Computed values

## Na₂SO₃ in P3̄
r2SCAN meta-GGA results
volume: 13.0 Å3/atom
observed: volume = 13.10 Å³/atom (diffraction)